Simulation summary

Task: estimate the DFT-r2SCAN result for Lu2Ir5InB2 (space group P4/mbm, No. 127).
Answer: density 16.44 g/cm³, energy above competing phases -54 meV/atom, cohesive energy 6.71 eV/atom and states at Fermi level 0.20 per eV per atom

Task: estimate the DFT-r2SCAN result for a (101)-oriented surface of Cs8AlO4 (space group I-42m, No. 121).
Answer: surface energy 0.0 J/m2

Q: What does DFT-r2SCAN give for KNiF5 (space group P2_1, No. 4)?
A: The formation energy is -2.2 eV/atom.

Q: What does DFT-r2SCAN give for PdPtHg2 (space group I4/mmm)?
A: The formation energy is -0.1 eV/atom.

Task: estimate the DFT-r2SCAN result for PtSnO4 (space group P2/m, No. 10) (nonmagnetic calculation).
Answer: density 9.10 g/cm³ and cohesive energy 4.60 eV/atom

Task: estimate the DFT-r2SCAN result for NdYO2(O2) (space group Cm, No. 8).
Answer: density 6.00 g/cm³ and energy above competing phases 15 meV/atom

Q: What does r²SCAN+rVV10 give for Cs2Cd5SnSe8 (space group Cc, No. 9)?
A: The net magnetic moment is 0.0 μB/atom.

Task: estimate the DFT-HSE06 result for BaTiTeO6 (space group Pmc2_1, No. 26).
Answer: computed least direct gap 3.53 eV and computed band gap with spin-orbit coupling 3.15 eV

Q: What does DFT-PBEsol give for In6Sn5 (space group I4/mmm, No. 139)?
A: The volume is 26 Å³/atom.

Q: What does DFT-r2SCAN give for a (114)-oriented surface of ScCuAl4 (space group I4/mmm, No. 139)?
A: The work function is 4.2 eV.

Task: estimate the r²SCAN+D4 result for TeO2 (space group P2_12_12_1, No. 19).
Answer: computed band gap 3.5 eV
When TeO2 (P41212) is measured, the band gap is 3.58 eV (powder, 295 K, diffuse reflectance).

Task: estimate the Boltzmann equation in PET-MAD, on a structure that the potential relaxed and DFT didn't result for ZnAl2GeN4 (space group Pmn2_1, No. 31) (temperature: 300).
Answer: share of the lattice thermal conductivity that is tunnelling between modes at 300 K by the Boltzmann equation in a learned potential 0.25 %, share of the heat-carrying phonons' scattering that is by four-phonon collisions at 300 K by the Boltzmann equation in a learned potential 2.6 %, free path beyond which half of the heat is carried at 300 K by the Boltzmann equation in a learned potential 459.3 nm, lattice thermal conductivity along a at 300 K by the Boltzmann equation in a learned potential 71.75 W/(m K), lattice thermal conductivity along b at 300 K by the Boltzmann equation in a learned potential 67.46 W/(m K) and lattice thermal conductivity along c at 300 K by the Boltzmann equation in a learned potential 71.70 W/(m K)

Q: What does DFT-r2SCAN give for CdIn (space group Cmcm, No. 63)?
A: The formation energy is 0.0 eV/atom.

Q: What does DFT-r2SCAN give for ScTi2W2MoC6 (space group R3m, No. 160)?
A: The Young's modulus is 504 GPa.

Task: estimate the DFT-PBEsol result for a (201)-oriented surface of V-phase Sc2AlSi2.
Answer: surface energy 1.5 J/m2

Q: What does DFT-r2SCAN give for LaRu2As2 (space group I4/mmm)?
A: The density is 8.56 g/cm³, the energy above competing phases is 4 meV/atom, the cohesive energy is 5.31 eV/atom and the states at Fermi level is 0.47 per eV per atom.

Q: What does DFT-r2SCAN give for the (010) surface of V2BN (space group Cmcm)?
A: The surface energy is 1.5 J/m2.

Task: estimate the r²SCAN, of the electrons alone, at long wavelengths result for NaBa4Y2B8O18IBr2 (space group P4_2nm, No. 102).
Answer: birefringence 0.009 and refractive index 1.752

Q: What does Meep, on r²SCAN give for Hf7GaO (space group P3m1, No. 156)?
A: The wire-grid extinction ratio at 248 nm is 25.0 dB and the wire-grid transmittance at 248 nm is 45 %.

Q: What does DFT-r2SCAN give for a (210)-oriented surface of PtO (space group P4_2/mmc, No. 131)?
A: The surface energy is 1.2 J/m2.

Q: What does DFT-r2SCAN give for KAg2SbS4 (space group I-42m)?
A: The density is 4.13 g/cm³, the energy above competing phases is -1 meV/atom and the cohesive energy is 3.11 eV/atom.

Q: What does r²SCAN, from the Fermi surface give for Sn3As2 (space group R-3m, No. 166)?
A: The mean plasma frequency in r2SCAN is 5.17 eV.

Q: What does Meep, on r²SCAN+U with the gap of HSE06 give for Rh2WO6 (space group P4_2/mnm, No. 136) (gap: HSE06, wavelength: 334, period: 90, width: 27, height: 137)?
A: The wire-grid extinction ratio at 334 nm is 25.8 dB and the wire-grid transmittance at 334 nm is 66 %.

Task: estimate the HSEsol result for CsGe2Br5 (space group P1, No. 1).
Answer: volume 34 Å³/atom